compound, symmetry, system, functional, remark, result, lab value
MoW2Se3Te3, P3m1, at 2 GPa, r2SCAN+rVV10, -, relative volume change -4.331 %, -
Pt₂Pd₃Ni₃, Pmmm, in the Fe₂Pd₃Ni₃ lattice, GGA-PBEsol, -, DOS near EF (about ±0.2 eV) 1.510 states/eV per atom; spin polarisation of the electronic states near the Fermi level -45.36 %; Voigt–Reuss–Hill shear modulus 107.5 GPa; VRH Young's modulus 289.7 GPa; maximum site-projected spin moment 0.699 Bohr magnetons; νH 0.347, -
Zr3Co2NiSi3, P3m1, -, r²SCAN, -, DOS near EF (about ±0.2 eV) 0.268 states/eV per atom, -
AgZn2GaSe4, I-42m, -, r²SCAN, -, unit cell dimension a 5.824 Å; cell parameter along the c axis 11.22 Å; theoretical density 5.448 g/cm³; mean nearest-neighbour (NN) spacing 2.455 Å, "a = 5.724, c = 11.337 Å (polycrystal, powder X-ray diffraction)"
CdHgS₂, Pna2₁, -, GGA-PBEsol, -, V/N 25.0 A^3/atom, -
CdZn₅S₅Se, P3m1, -, r²SCAN, -, Voigt–Reuss–Hill shear modulus 30.20 GPa; VRH Young's modulus 79.55 GPa; c11 113.1 GPa; c12 53.95 GPa; c13 43.92 GPa, -
YNi₂B₂, Fddd, -, HSE06, -, E_form -0.40 eV/atom, -
CdMnSSe, Pmm2, spin-paired calculation, GGA-PBEsol, -, unit cell dimension a 3.818 Å; lattice constant b 3.729 Å; cell parameter along the c axis 11.57 Å; theoretical density 5.611 g/cm³; mean nearest-neighbour (NN) spacing 2.330 Å, -
SrPbTeO6, P312, -, GGA-PBEsol, -, directionally averaged hole effective mass (harmonic mean) 4.254 m0; Voigt–Reuss–Hill shear modulus 39.00 GPa; VRH Young's modulus 101.7 GPa; c11 188.2 GPa; c12 100.4 GPa, -
C₄H₄N₆S₂, C2/c, -, LDA, -, theoretical Eg (direct) 3.341 eV, -
CaCu₄In₂Sn, R3̄m, in the CaPd₄In₂Sn lattice, HSE03, -, theoretical band-gap energy 0.00 eV, -
CoCu, R3̄m, 10 GPa, GGA-PBEsol, -, V/N 10.4 A^3/atom, -
AgCu₂Sn₅, Cm, -, HSE06, -, theoretical band-gap energy 0.00 eV, -
C14H12O8S4, P-1, -, r²SCAN, -, CBM effective mass 3.07 m0, -
L12 PtNi₃, Pm3̄m, ferromagnetic order, HSEsol, -, magnetic moment per atom 0.78 μ_B/atom, "PtNi3 (Cu3Au type, Pm-3m): saturation moment per atom 0.415 μB (0 K, ordered state)"
B2 NiMn, -, "(001) biaxial strain, ε = -0.5%", HSE06, -, DOS near EF (about ±0.2 eV) 0.124 states/eV per atom; spin polarisation of the electronic states near the Fermi level 99.99 %; maximum site-projected spin moment 3.990 Bohr magnetons, -
Rh8Au, I4/mmm, -3% biaxial strain in the (001) plane, r²SCAN, -, out-of-plane strain normal to (001) 3.014 %, -
Nb₃Ru₅Ni₄, Pmmm, "(100) biaxial strain, ε = -2%", HISS, -, "DOS near EF (about ±0.4 eV) 0.434 states/eV per atom; elastic strain energy 15.70 meV atom⁻¹; average in-plane normal stress (+ tensile, − compressive) -9.800 GPa", -
Mn₃Pb, P4mm, -, r²SCAN, -, E_form 0.13 eV/atom, -
CTe₂, R3̄m, -, AFQMC, -, cohesive energy per atom 2.920 eV/atom, -
C₁₀H₂₄N₂NiO₆, C2, 2 GPa, SCAN, -, magnetic moment per atom 0.05 μ_B/atom, -
CaGeCl₄, C2/m, -, r2SCAN+rVV10, -, V/N 26.3 A^3/atom, -
TiCo₃CuAl, Amm2, -, EAM (force field), without LO-TO splitting, highest-frequency Γ mode without LO–TO splitting 324 cm-1, -
Ru₂As₃P, Pm, -, HSE06, -, shortest As–X distance (X in the first shell) 2.396 Å; maximum distance from As to its first-shell neighbors 2.500 Å, -